Calculated properties

## C20H14F4O4 (space group P-1), at 2 GPa
rVV10 results
volume per atom: 8.8 Å3/atom
experiment: C20H14F4O4 (P-1) at ambient pressure: volume = 10.56 Å³/atom (203 K, diffraction)